Relaxed structures from a DFT study of V on In's site in ZnInGaO4 (R3m); ordered model

They can include metastable forms, forms that only their symmetry keeps from distorting, and reference structures, such as a clean host or a free molecule. Many lattices were held, and may come from another functional.

A supercell with the defect (9 Ga, 8 In, 36 O, 1 V and 9 Zn atoms, charge +1, net moment 1 μB), relaxed in r2SCAN:
63
Lattice="-4.9757 -8.6182 0 -9.9514 0 0 3.3171 -3.8303 -8.603" pbc="T T T"
Zn -6.634 -3.836 -8.598
O -1.679 -10.506 -8.083
O -0.006 -7.666 -8.051
O -4.954 -4.813 -8.068
O -1.657 -4.786 -8.051
O 1.636 -4.8 -8.057
O -8.292 -10.53 -8.044
O -4.956 -10.513 -8.042
O -3.329 -7.665 -8.008
O -6.619 -7.645 -8.039
O -6.632 -3.839 -6.217
Ga -11.613 -10.569 -6.089
Ga -8.299 -10.535 -6.065
Ga -4.967 -10.53 -6.059
O -6.634 -9.568 -6.056
Ga -9.964 -7.668 -6.082
Ga -3.31 -7.664 -6.056
Ga -6.632 -7.646 -6.068
O -1.659 -6.701 -6.091
Ga -8.282 -4.78 -6.081
Ga -4.989 -4.782 -6.08
Ga -1.658 -4.79 -6.076
O -3.33 -3.837 -6.053
O 0.007 -3.829 -6.054
O -9.979 -9.598 -6.048
O -3.291 -9.595 -6.02
O -8.3 -6.698 -6.039
O -4.973 -6.689 -6.012
O -9.968 -7.678 -4.122
O -3.301 -7.675 -4.109
O -6.636 -7.623 -4.075
O -1.658 -4.793 -4.115
O -8.159 -4.698 -4.095
O -5.114 -4.689 -4.087
O -6.63 -2.163 -4.072
O -3.328 -1.911 -4.09
O 0.008 -1.912 -4.085
In -9.96 -9.6 -3.053
In -8.312 -6.685 -3.098
In -4.961 -6.686 -3.089
In -9.934 -3.833 -3.066
In -3.334 -3.83 -3.064
In -13.259 -9.601 -3.05
In -6.634 -9.567 -3.008
In -11.606 -6.706 -3.047
V -6.63 -3.845 -3.004
O -11.606 -8.656 -2.011
O -8.304 -8.59 -1.989
O -4.963 -8.597 -1.982
O -9.923 -5.74 -1.999
O -3.339 -5.739 -2.011
O -6.64 -5.463 -2.043
O -8.139 -2.973 -2.025
O -5.126 -2.965 -2.012
O -1.657 -2.886 -1.988
Zn -11.607 -8.621 -0.019
Zn -8.294 -8.606 -0.012
Zn -9.944 -5.735 -0.006
Zn -6.634 -5.711 -0.017
Zn -3.322 -5.747 -0.026
Zn -8.27 -2.882 -0.037
Zn -4.997 -2.879 -0.012
Zn -1.661 -2.876 -0.014

A supercell with the defect (25 Ga, 24 In, 100 O, 1 V and 25 Zn atoms, charge +1, net moment 1 μB), relaxed in r2SCAN:
175
Lattice="-8.2929 -4.7879 8.603 0 9.5758 8.603 -8.2929 4.7879 -8.603" pbc="T T T"
O -8.293 4.775 -6.2
Ga -9.935 3.839 -6.08
Ga -6.65 3.839 -6.08
Ga -8.293 6.664 -6.085
O -9.809 3.924 -4.087
O -6.777 3.924 -4.087
O -8.293 6.467 -4.076
In -13.274 1.916 -3.059
In -9.965 1.94 -3.094
In -6.621 1.94 -3.094
In -3.312 1.916 -3.059
In -11.585 4.785 -3.063
In -5.001 4.785 -3.063
In -9.936 7.633 -3.067
In -6.649 7.633 -3.067
In -8.293 10.527 -3.064
V -8.293 4.769 -2.986
O -11.579 2.883 -2.004
O -5.006 2.883 -2.004
O -8.293 3.15 -2.034
O -9.783 5.649 -2.018
O -6.803 5.649 -2.018
O -8.293 8.574 -2.011
Zn -9.951 0.011 -0.01
Zn -6.634 0.011 -0.01
Zn -11.613 2.875 -0.015
Zn -8.293 2.911 0.009
Zn -4.972 2.875 -0.015
Zn -13.266 5.739 -0.004
Zn -9.93 5.742 -0.02
Zn -6.655 5.742 -0.02
Zn -3.319 5.738 -0.004
Zn -11.606 8.613 -0.005
Zn -8.293 8.621 -0.02
Zn -4.979 8.614 -0.004
O -9.937 1.938 0.538
O -6.648 1.938 0.538
O -11.589 4.791 0.545
O -4.997 4.791 0.545
O -13.274 1.915 0.562
O -3.312 1.915 0.562
O -8.293 4.799 0.587
O -9.939 7.651 0.55
O -6.647 7.651 0.55
O -8.293 10.538 0.561
Ga -11.613 -0.954 2.524
Ga -8.293 -0.95 2.524
Ga -4.972 -0.954 2.524
O -9.956 0.011 2.505
O -6.629 0.011 2.505
Ga -13.28 1.908 2.532
Ga -9.953 1.921 2.531
Ga -6.633 1.921 2.531
Ga -3.305 1.908 2.532
O -11.621 2.867 2.512
O -8.293 2.875 2.52
O -4.964 2.867 2.512
Ga -14.931 4.776 2.526
Ga -11.608 4.787 2.531
Ga -4.978 4.787 2.531
Ga -1.654 4.776 2.526
O -13.269 5.733 2.509
O -3.316 5.733 2.509
O -9.954 5.752 2.532
O -6.631 5.752 2.532
Ga -13.267 7.655 2.528
Ga -9.948 7.665 2.534
Ga -6.637 7.665 2.534
Ga -3.318 7.655 2.528
O -11.606 8.618 2.507
O -8.293 8.641 2.532
O -4.98 8.618 2.507
Ga -11.613 10.535 2.52
Ga -4.972 10.535 2.52
Ga -8.293 10.551 2.528
O -13.288 -0.008 2.551
O -3.297 -0.008 2.551
O -14.953 2.848 2.567
O -1.632 2.848 2.567
Ga -8.293 4.796 2.554
O -9.951 11.509 2.566
O -6.634 11.509 2.566
O -11.624 -0.956 4.48
O -8.293 -0.951 4.478
O -4.961 -0.956 4.48
O -13.287 1.905 4.503
O -9.959 1.918 4.49
O -6.627 1.918 4.49
O -3.298 1.905 4.503
O -14.935 4.765 4.481
O -11.614 4.78 4.491
O -8.293 4.789 4.499
O -4.971 4.78 4.491
O -1.651 4.765 4.481
O -13.266 7.654 4.481
O -9.947 7.676 4.494
O -6.638 7.676 4.494
O -3.32 7.654 4.481
O -11.616 10.54 4.474
O -4.97 10.54 4.474
O -8.293 10.584 4.515
In -8.293 -2.874 5.545
In -14.928 8.615 5.546
In -1.657 8.615 5.547
In -9.957 0.003 5.554
In -6.628 0.003 5.554
In -11.612 2.871 5.575
In -8.293 2.872 5.569
In -4.973 2.871 5.575
In -13.271 5.735 5.556
In -9.953 5.749 5.565
In -6.632 5.749 5.565
In -3.314 5.734 5.556
In -11.609 8.622 5.559
In -8.293 8.63 5.574
In -4.976 8.622 5.559
O -9.957 -1.915 6.607
O -6.628 -1.915 6.607
O -11.642 0.945 6.621
O -4.944 0.945 6.621
O -8.293 0.95 6.623
O -13.296 3.804 6.622
O -9.955 3.83 6.627
O -6.63 3.83 6.627
O -3.289 3.804 6.622
O -14.933 6.691 6.606
O -11.616 6.707 6.623
O -8.293 6.713 6.625
O -4.969 6.707 6.623
O -1.653 6.691 6.606
O -13.267 9.583 6.609
O -9.944 9.626 6.614
O -6.641 9.626 6.614
O -3.319 9.583 6.609
Zn -9.946 -1.923 8.574
Zn -6.639 -1.923 8.574
Zn -8.293 0.947 8.598
Zn -9.952 3.828 8.601
Zn -6.634 3.828 8.601
Zn -14.927 6.704 8.572
Zn -11.613 6.708 8.598
Zn -8.293 6.706 8.599
Zn -4.972 6.708 8.598
Zn -1.658 6.704 8.572
Zn -13.272 9.576 8.578
Zn -3.313 9.576 8.578
O -8.293 -2.866 9.146
O -14.911 8.604 9.148
O -1.675 8.604 9.148
O -9.956 -0.021 9.164
O -6.63 -0.021 9.164
O -11.615 2.866 9.159
O -8.293 2.863 9.157
O -4.971 2.866 9.159
O -13.281 5.746 9.16
O -9.955 5.747 9.155
O -6.631 5.747 9.155
O -3.304 5.746 9.16
O -11.615 8.633 9.158
O -8.293 8.629 9.154
O -4.971 8.633 9.158
O -8.293 0.95 11.113
Ga -8.293 2.87 11.125
O -9.953 3.828 11.109
O -6.632 3.828 11.109
Ga -9.95 5.746 11.124
Ga -6.635 5.746 11.124
O -11.61 6.708 11.106
O -8.293 6.71 11.107
O -4.975 6.708 11.106
O -8.293 2.868 13.078
O -9.95 5.744 13.077
O -6.635 5.744 13.077
O -8.293 4.785 15.218
Zn -8.293 4.778 17.195

A supercell with the defect (9 Ga, 8 In, 36 O, 1 V and 9 Zn atoms, charge +1, net moment 1 μB), relaxed in PBEsol:
63
Lattice="-4.9748 -8.6167 0 -9.9497 0 0 3.3166 -3.8296 -8.5971" pbc="T T T"
O -1.677 -10.505 -8.083
O -0.003 -7.665 -8.055
O -4.952 -4.814 -8.068
O -1.656 -4.785 -8.053
O 1.635 -4.8 -8.057
O -8.289 -10.527 -8.046
O -4.958 -10.513 -8.044
O -3.33 -7.662 -8.009
O -6.617 -7.642 -8.042
O -6.63 -3.84 -6.226
Ga -11.61 -10.569 -6.079
Ga -8.297 -10.532 -6.066
Ga -4.966 -10.528 -6.06
O -9.977 -9.597 -6.051
O -6.633 -9.563 -6.056
Ga -9.962 -7.668 -6.086
Ga -3.308 -7.663 -6.059
Ga -6.629 -7.643 -6.069
O -1.658 -6.7 -6.099
Ga -8.28 -4.779 -6.077
Ga -4.987 -4.781 -6.075
Ga -1.657 -4.789 -6.078
O -3.328 -3.835 -6.052
O 0.007 -3.828 -6.051
O -3.291 -9.595 -6.027
O -8.298 -6.698 -6.033
O -4.972 -6.688 -6.004
O -9.971 -7.68 -4.126
O -3.295 -7.679 -4.111
O -6.634 -7.616 -4.068
O -1.657 -4.796 -4.116
O -8.154 -4.694 -4.092
O -5.115 -4.684 -4.083
O -6.628 -2.169 -4.073
O -3.325 -1.908 -4.09
O 0.007 -1.908 -4.085
In -13.251 -9.606 -3.053
In -9.962 -9.604 -3.058
In -8.317 -6.685 -3.11
In -4.952 -6.687 -3.1
In -9.93 -3.833 -3.071
In -3.333 -3.83 -3.066
In -6.631 -9.565 -3.005
In -11.604 -6.707 -3.048
V -6.626 -3.858 -2.986
O -11.602 -8.657 -2.011
O -8.305 -8.588 -1.994
O -4.958 -8.595 -1.985
O -9.919 -5.742 -2.002
O -3.339 -5.742 -2.014
O -6.639 -5.442 -2.033
O -8.134 -2.978 -2.027
O -5.127 -2.969 -2.014
O -1.655 -2.887 -1.992
Zn -11.605 -8.62 -0.022
Zn -8.292 -8.606 -0.02
Zn -9.942 -5.733 -0.012
Zn -6.633 -5.713 -0.007
Zn -3.322 -5.748 -0.03
Zn -8.269 -2.879 -0.045
Zn -4.995 -2.877 -0.018
Zn -1.659 -2.874 -0.021
Zn -9.949 -0.006 0
